Computed values

According to SevenNet-l3i5 (machine-learned potential), trigonal In₂PdSn [P3m1] (remark: without LO-TO splitting) has a maximum zone-center phonon frequency (no LO-TO splitting) of 158 cm⁻¹.

At the r²SCAN+rVV10 level, monoclinic AlNbO₄ (-4.5% (001) biaxial strain) shows a strain energy of 65.29 meV atom⁻¹ and an average in-plane normal stress (+ tensile, − compressive) of -20.32 GPa.

According to revTPSS, MoSSe [P-6m2] has a calculated electronic band gap of 0.67 eV. Experimentally, MoSSe (P3m1) has an optical gap of 1.78 eV (film, 1 layer, 0 K, photoluminescence of the neutral exciton).

According to LDA, CdCuPb2O4 [I4mm] (remark: doubtful: it includes the strain energy of another functional's geometry) has a heat of formation of -0.91 eV per atom.

According to PBE, Hf2N2O [I4/mmm] has a mean atomic volume of 17.3 Å³/atom.

At the PBE level, orthorhombic Ni₅V₂Ge₅ [Cmcm] shows a largest single-site spin moment (m_max) of 0.000 μ_B.

According to PET-OMat-S (machine-learned potential), trigonal Cd₃Zn₃S₅Se [P3m1] (+3% [112̄0] uniaxial strain) has a strain energy of 3.870 meV atom⁻¹ and a uniaxial stress σ (positive in tension) of 1.713 GPa.

According to r²SCAN, CuZnSe2 [R3m] (+2% biaxial strain in the (0001) plane) has a strain along the (0001) plane normal of -1.673 %.

According to MACE-MPA-0 (machine-learned potential), trigonal BAl₂As₃ [P3m1] has a mean atomic volume of 20.5 Å³/atom.

At the GFN1-xTB (tight binding) level, a freestanding sheet of W₂Se₃S (-1% equibiaxial in-plane strain) shows a strain energy of 2.497 meV atom⁻¹ and an avg. in-plane σ_2D (tension > 0) of -1.326 N/m.

According to LDA, hexagonal BaScIr₆Si₄ [P6/mmm] (under 3 GPa) has a calculated electronic band gap of 0.00 eV.

According to PBE+D3(BJ), AlGa3O6 [Cm] (+2% biaxial strain in the (010) plane, other dimensions held) has an orientationally averaged effective hole mass (harmonic average) of 3.587 m0.

At the GW (G0W0 from PBE) level, trigonal CdZnSSe [P3m1] (-2.4% [0001] uniaxial strain) shows a calculated lowest direct bandgap of 1.671 eV. When Cd0.5Zn0.5S0.5Se0.5 (wurtzite, P63mc) is measured, the band gap is 2.43 eV (film, 300 K, optical transmission).

According to PBE, a freestanding sheet of VS₂ has a nearest-neighbor distance averaged over all atoms of 2.352 Å, a vertical height h between the lowest and highest atoms of 2.937 Å, a cell length a of 3.182 Å and a mean distance between the vanadium site and the 6 closest atoms of 2.352 Å.

At the PBEsol level, trigonal Ga₂AlN₃ [P3m1] (ordered P3m1 structure with 33% unlike-atom pairs) shows a heat of formation of -0.92 eV per atom.

According to LDA (VWN), a freestanding sheet of GeSSe (fixed SnSSe cell) has an orientationally averaged effective hole mass (harmonic average) of 0.411 m0.

At the PBEsol level, Li2Ni3SbO8 [R-3m] (+4.5% biaxial strain in the (0001) plane, other dimensions held) shows a nearest-neighbor distance averaged over all atoms of 2.000 Å, a shortest Sb–neighbor distance in the first coordination shell of 2.023 Å and a longest Sb bond length in the first coordination shell of 2.023 Å.

According to PBE+U, orthorhombic GeSiO₄ [Cmmm] (fixed SnSiO₄ cell) has a calculated lowest direct bandgap of 0.852 eV.

According to PBEsol, cubic CaMgGe [F4̄3m] has an average electron effective mass of 0.33 m0.

At the r²SCAN level, tetragonal YGa₃Te₄ [I422] shows a theoretical density of 6.218 g/cm³, a nearest-neighbor distance averaged over all atoms of 2.898 Å, a cell length a of 7.896 Å, a c of 6.926 Å and an average distance from the Ga site to the atoms in its nearest-neighbour shell of 3.250 Å.

At the PBEsol level, hexagonal Ta₂Co₁₂P₇ [P6̄] shows a theoretical density of 9.311 g/cm³, a nearest-neighbor distance averaged over all atoms of 2.191 Å, a cell length a of 8.735 Å, a c of 3.471 Å and an average distance from the Ta site to the atoms in its nearest-neighbour shell of 2.813 Å.

At the LDA+SOC level, monoclinic NiAgCu₂ [P2₁/m] (-3% (010) biaxial strain) (remark: doubtful) shows a density of states within about 0.2 eV of the Fermi energy of 0.438 states/eV per atom.

According to PBE, B31 NiSi (+1% (001) biaxial strain) has a density of states within about 0.2 eV of the Fermi energy of 0.275 states/eV per atom, a strain energy of 1.897 meV atom⁻¹ and an average in-plane normal stress (+ tensile, − compressive) of 2.660 GPa.

According to r²SCAN+D3(BJ), rutile GeO₂ has a calculated lowest direct bandgap of 2.324 eV. As measured, it has a band gap of 4.68 eV (rutile).